According to MACE-MPA-0 (machine-learned potential), cubic MnCr₂Ti (No. 216) has a Hill shear modulus of 57.94 GPa, an E_Hill of 157.0 GPa, a c11 of 342.0 GPa, a c12 of 99.45 GPa, a c44 of 33.56 GPa and a Poisson's ratio from the Hill-averaged bulk and shear moduli of 0.355.
According to PBEsol, monoclinic ordered InCl₀.₄Br₀.₆ (No. 12) (remark: doubtful) has a static ε_r of 31.4.
At the LDA level, tetragonal Zn₂ScGe (No. 123) shows a V/N of 15.3 Å³ per atom.
At the r2SCAN level, monoclinic ordered Ba₁.₅Sr₀.₅AuO₂I (No. 8) shows a formation enthalpy of -2.13 eV per atom.
According to HSE06, monoclinic Au₂Ta (No. 11) has a calculated energy band gap of 0.00 eV.
At the PBEsol level, orthorhombic SiC (No. 38) (remark: without LO-TO splitting) shows a maximum zone-center phonon frequency (no LO-TO splitting) of 762 cm⁻¹. In experiments on SiC (3-layer polytype, F-43m), the highest zone-centre phonon is 795 cm⁻¹ (Raman).
At the HSE06 level, anti-ThCr2Si2-type BiLa₂O₂ ((001)-plane biaxial strain: +1.6%, cell clamped out of plane) (remark: without LO-TO splitting) shows a maximum zone-center phonon frequency (no LO-TO splitting) of 419 cm⁻¹.
According to PBEsol, rhombohedral ordered Cd₀.₅Zn₀.₅In₂O₄ (No. 160) ((0001) in-plane biaxial strain of +1.6%) has a wavenumber of the lowest-lying optical phonon at the Brillouin zone centre (negative if imaginary) of 72.57 cm⁻¹.
At the r2SCAN+SOC level, CdSnS3 (R-3) (remark: doubtful: it includes the strain energy of another functional's geometry) shows a formation enthalpy of -0.58 eV per atom.
At the HSEsol level, orthorhombic AlAuZr (No. 38) (remark: doubtful: the cells may differ in a second way, such as a distortion that only some of them made, so their differences needn't come from the stated change) shows an electronic density of states near the Fermi level (within about 0.4 eV) of 0.459 states/eV per atom.
According to DD-r2SCANH, tetradymite (Bi₂Te₂S) (No. 166) has a calculated lowest direct band-gap energy E_dir of 0.762 eV. In experiments on Bi2Te2S (R-3m), the band gap is 0.22 eV (polycrystal, from the Seebeck coefficient against temperature).
According to PET-OMat-S (machine-learned potential), tetragonal Mo₂Ti₂N₃ (No. 139) has a formation enthalpy of -1.07 eV per atom.
At the HSE06 level, Zr2CSn (R-3m) (remark: without LO-TO splitting) shows a maximum zone-center phonon frequency (no LO-TO splitting) of 581 cm⁻¹.
At the PBEsol level, rhombohedral Be₃Hg₂S₃Te₂ (No. 160) shows a formation enthalpy of -0.37 eV per atom.
According to r2SCAN+D3(BJ)-ATM, tetragonal TlAlK₂Te₄ (No. 121) has a formation enthalpy of -0.81 eV per atom.
According to LDA, delta′-Ti₂N ((001) in-plane biaxial strain of +2%) has a wavenumber of the lowest-lying optical phonon at the Brillouin zone centre (negative if imaginary) of 220.4 cm⁻¹.